First-principles data

Sn3S4Se2 (C2/m) (-1.5% uniaxial strain along [010]) was studied in rVV10 (remark: without LO-TO splitting), where its highest optical phonon frequency at Γ equals 298 cm⁻¹.
MnAuPt6 (No. 225) was studied in SCAN (remark: not the ground state), where its average volume per atom equals 14.9 Å³/atom.
Within PBEsol, AlGa5N5As (No. 156) is found to have an average volume per atom of 12.8 Å³/atom.
ordered ZnSe0.8Te0.2 (No. 119) (+2% biaxial strain in the (100) plane, other dimensions held) was studied in HSE06, where its theoretical E_g^dir equals 1.744 eV, its elastic strain energy equals 8.066 meV/atom and its half-trace of the in-plane stress tensor (compression negative) equals 2.548 GPa.
Cu2CaSeS (No. 12) was studied in PET-MAD-S 1.6 (machine-learned potential), where its E_form equals -1.05 eV per atom.
Within LAK, ordered In0.5Ga0.5N (No. 166) (+1.6% biaxial strain in the (10-10) plane) is found to have an elastic strain energy of 5.391 meV/atom and a half-trace of the in-plane stress tensor (compression negative) of 4.946 GPa.
marcasite-type RuSb2 (No. 58) was studied in r²SCAN, where its calculated density equals 8.875 g/cm3, its average nearest-neighbor distance ⟨d_NN⟩ equals 2.643 angstrom, its unit cell dimension a equals 5.978 angstrom, its b-axis lattice constant equals 6.712 angstrom, its c equals 3.214 angstrom and its ⟨d_NN⟩ (Ru site, 6-fold coordination) equals 2.655 angstrom. Experimentally, it has a density of 9.18 g/cm³ (loellingite, 298 K) and a = 5.951, b = 6.674, c = 3.179 Å (diffraction, on the paper's own axes).
Within PET-MAD-S 1.6 (machine-learned potential), AgK2F3 (No. 71) (remark: without LO-TO splitting) is found to have a highest optical phonon frequency at Γ of 251 cm⁻¹.
SnGeBi2Se5 (No. 160) was studied in SCAN+rVV10, where its average volume per atom equals 27.7 Å³/atom.
Within r²SCAN, MgTe2 (No. 58) is found to have a calculated density of 5.079 g/cm3, an average nearest-neighbor distance ⟨d_NN⟩ of 2.826 angstrom, a unit cell dimension a of 5.804 angstrom, a b-axis lattice constant of 7.097 angstrom, a c of 4.437 angstrom and a ⟨d_NN⟩ (Te site, 4-fold coordination) of 2.912 angstrom.
La4PdPtSi6 (C2) was studied in MACE-MPA-0 (machine-learned potential), where its E_form equals -0.95 eV per atom.
Within r2SCAN+D3(BJ), Ba2SrV2O8 (R-3m) is found to have an E_form of -3.15 eV per atom.
YBiV2O8 (I-4m2) was studied in r²SCAN, where its unit cell dimension a equals 7.219 angstrom, its c equals 6.361 angstrom, its calculated density equals 5.287 g/cm3 and its average nearest-neighbor distance ⟨d_NN⟩ equals 1.817 angstrom.
Ti3SO5 (No. 157) was studied in PBEsol+DMFT, where its maximum long-time d-shell magnetic moment in the paramagnetic phase equals 0.000 μ_B and its largest instantaneous d-shell moment m_inst equals 1.214 μ_B.
Li2BeCl4 (No. 121) was studied in r²SCAN (remark: without LO-TO splitting), where its highest optical phonon frequency at Γ equals 544 cm⁻¹.
Within HSE06, V2GaInAs4 (No. 38) (remark: doubtful) is found to have a theoretical E_gap of 0.80 eV.